Simulation summary

DFT (PBE) predicts that the Mn_Ga defect in GaAs (gallium arsenide) (P3m1) (substituted fraction x = 1/18) has a total magnetic moment per cell of 4 μB and a max. atomic spin moment ms of 3.638 μB.
DFT (PBE) gives a (11-20) slab of CdPbSSe (R3m) (4.2 Å thick film) an E_surf of 0.23 J m⁻².
DFT (PBE) gives the In_K[0] defect in potassium indium sulfide KInS2 (R-3m) (calculated in a cell of 28 atoms) a calculated widest DOS gap near the Fermi level EF of 1.537 eV and a calculated E_gap (HOMO-LUMO) of 1.537 eV.
PBE0@PBE predicts that a nanosheet of orthorhombic antimony selenide (1 monolayer) has an ionisation energy of 5.84 eV. When Sb2Se3 (orthorhombic, Pbnm setting, Pnma) is measured, the ionisation energy is 5.13 eV ((100) face, XPS valence band edge and secondary electron cut-off).
DFT (PBEsol) gives MgZnGe2O6 (R3) a me* of 0.28 m_e.
PET-MAD-S 1.6 (machine-learned potential) predicts that a (100) slab of La-Cu-Sn compound LaCu2Sn2 (P4/nmm) (9.0 Å thick film) has an E_surf of 0.99 J m⁻².
HSE06@PBE gives a nanosheet of ordered GaSe0.5S0.5 (P3m1) (3L) (remark: doubtful) an EA of 3.75 eV.
PET-MAD-S 1.6 (machine-learned potential) gives a (110) slab of cubic cadmium selenide (F-43m) (11.0 Å thick film) an E_surf of 0.37 J m⁻².
PBE0 gives Y2O3 (yttrium oxide) (Pbcn) a calculated electronic band gap of 6.74 eV. Experimentally, Y2O3 (Ia-3) has a band gap of 5.8 eV.
MACE-MPA-0 (machine-learned potential) gives In2GaAlO6 (Cm) a B0 of 132 GPa.
DFT-LDA predicts that the Bi_Se defect (next to 3 W) in S3SeTaW (P3m1) (substituted fraction x = 1/6) (remark: doubtful: it includes the strain energy of another functional's geometry) has an energy of substitution of 2.34 eV.
r2SCAN meta-GGA gives the Cl_O defect (6-fold site) in strontium hafnium ruthenium oxide Sr2HfRuO6 (I4/m) (x_Cl = 8.33%) a total magnetic moment per cell of 3 μB and a max. atomic spin moment ms of 1.385 μB.
revTPSS predicts that a (110) slab of zinc blende boron nitride (5.1 Å thick film) has an ionisation energy of 6.49 eV.
r2SCAN meta-GGA predicts that the V_Ca[0] defect in calcium gallium antimonide CaGa2Sb2 (R-3m) (calculated in a cell of 35 atoms) has an average outward displacement of the defect's nearest neighbors of -0.035 Å and a largest host-atom relaxation distance of 0.077 Å.
DFT (PBEsol) gives the Al_Ge defect in α-PbO2-type germanium dioxide (Pbcn) (substituted fraction x = 1/8) a total magnetic moment per cell of 0.991 μB and a max. atomic spin moment ms of 0.095 μB.
PET-MAD-S 1.6 (machine-learned potential) gives rock-salt NaF (Fm-3m) a G_Hill of 34.12 GPa, an E_VRH of 84.43 GPa, a second-order elastic constant C11 of 118.9 GPa, a second-order elastic constant C12 of 20.84 GPa, a second-order elastic constant C44 of 26.68 GPa and a Poisson's ratio νH in the Hill approximation of 0.237. As measured, it has a shear modulus of 31.3 GPa (298 K, Hill average of single-crystal elastic constants, ultrasonic), a Young's modulus of 76 GPa, a C11 of 97 GPa (cubic, single crystal, 298 K), a C12 of 21.05 GPa (300 K, ultrasonic pulse-echo), a C44 of 28 GPa (villiaumite, single crystal, 298 K) and a Poisson's ratio of 0.236 (isotropic average of measured elastic constants).
DFT (PBEsol) gives the La-Zn compound LaZn2 (Imma) a lattice constant a of 4.615 Å, a unit cell dimension b of 7.530 Å, a cell parameter along the c axis of 7.300 Å, a ρ_calc of 7.060 g/cm3, a mean distance to the closest neighbouring atom of 2.759 Å and a shortest interatomic distance of 2.585 Å. Experimentally, LaZn2 (Imma) has a = 4.677, b = 7.615, c = 7.749 Å (diffraction, on the paper's own axes).
PBE+D3(BJ) predicts that GaSSbSe2 (Pm) has an atomic volume of 24.4 Å3/atom.
DFT (PBE) gives a (010) slab of BiS2Sb3Te4 (Cm) (8.3 Å thick film) a mean distance to the closest neighbouring atom of 2.672 Å, a vertical distance between the film's topmost and bottommost nuclei of 9.400 Å and a shortest interatomic distance of 2.430 Å.
MACE-MPA-0 (machine-learned potential) predicts that the V_Mg[0] defect in B4 magnesium oxide (36-atom simulation cell, Mg-rich chemical potentials) has a formation energy of 7.12 eV.
PET-OMat-S (machine-learned potential) gives the H_i[0] defect in K6O7Si2 (P21/c) (30-atom simulation cell, with respect to the elemental phases) a formation energy of 1.48 eV.
r2SCAN meta-GGA gives a nanosheet of STeW (remark: doubtful) an ionisation energy of 4.40 eV.
DFT (PBE) predicts that the (010) surface of Mg3Cd2O5 (Immm) (4.4 Å film) has an EA of 3.38 eV.
DFT-LDA gives a (100) slab of Pd-Pt compound PdPt (P4/nmm) (4.1 Å thick film) a mean distance to the closest neighbouring atom of 2.619 Å, a vertical distance between the film's topmost and bottommost nuclei of 2.646 Å and a shortest interatomic distance of 2.528 Å.